First-principles data

| crystal | symmetry | case | theory | result | experimental value |
|---|---|---|---|---|---|
| cubic perovskite strontium titanium oxide | - | - | GGA-PBEsol | mean electronic relative permittivity 6.357; long-wavelength refractive index (mean over directions) 2.521; birefringence (extraordinary less ordinary index) 0.000 | electronic permittivity = 5.1 (cubic perovskite, single crystal, ellipsometry), refractive index = 2.49; SrTiO3 (phase not stated): size of the birefringence = 0.001 (single crystal, 99% 18O-substituted, ferroelectric, approximate low-temperature maximum, zero field, rotating analyzer) |
| Ti2TaPd3Ge3 | Amm2 | - | LAK | calculated band gap 0.00 eV | - |
| hexagonal AuMnP | P$\bar{6}$2m, #189 | - | MACE-MPA-0 (machine-learned potential) | energy of formation 0.06 eV/atom | - |
| monoclinic MoW$_{2}$GeSi$_{5}$ | Cm, #8 | - | GGA-PBE | lattice constant a 8.575 Å; lattice constant b 3.244 Å; lattice constant c 9.743 Å; density 8.959 g/cm³; mean distance to the nearest neighbour 2.616 Å; β of the conventional cell 112.3 ° | - |
| rutile SnO2 | P42/mnm | - | GGA-PBE | calculated smallest direct gap 1.074 eV | band gap = 3.6 eV (bulk) |
| trigonal Al$_{2}$Ga$_{6}$P$_{7}$As | P3m1, #156 | +2.25% biaxial strain in the (0001) plane | GGA-PBEsol | hole mass (harmonic mean over directions) 0.311 m_e; energy relative to the unstrained cell 11.59 meV/atom; mean in-plane stress, positive in tension 4.000 GPa | - |
| monoclinic zirconium triselenide | P2$_{1}$/m, #11 | +2% uniaxial strain along [010] | GFN1-xTB (tight binding) | volume 22.2 Å³/atom | unstrained ZrSe3 (P21/m): volume = 23.89 Å³/atom (diffraction) |
| WC-type molybdenum mononitride | P$\bar{6}$m2, #187 | - | PET-OMat-S (machine-learned potential) | volume 10.2 Å³/atom | MoN (P63mc): volume = 10.01 Å³/atom (diffraction) |
| cubic BaZrO3 | Pm-3m | - | WC | calculated band gap 3.07 eV | band gap = 5.3 eV (cubic perovskite) |
| TaO2F | P4/mmm | -1.5% uniaxial strain along [110] | GW (G0W0 from PBE) | calculated band gap 2.92 eV | unstrained TaO2F (Pm-3m): optical gap = 4.1 eV (powder, diffuse reflectance) |
| ScCo4Al8 | I4/mmm | - | PET-OMat-S (machine-learned potential) | energy of formation -0.51 eV/atom | - |
| trigonal TaSi$_{3}$C$_{4}$ | P3m1, #156 | - | MACE-MPA-0 (machine-learned potential) | elastic constant C44 68.49 GPa | - |
| InGaAlSb3 | P3m1 | - | r²SCAN | lowest optical phonon at the zone centre (negative if imaginary) 35.02 cm⁻¹ | - |
| rhombohedral NbTiC$_{2}$ | R$\bar{3}$m, #166 | - | r²SCAN | volume 10.7 Å³/atom | - |
| hexagonal Hg$_{2}$La | P6/mmm, #191 | -3% biaxial strain in the (0001) plane | PET-OMat-S (machine-learned potential) | lowest optical phonon at the zone centre (negative if imaginary) 32.38 cm⁻¹ | - |
| LaFe4P12 | Im-3 | - | GGA-PBE | lattice constant a 7.822 Å | a = 7.832 Å (powder) |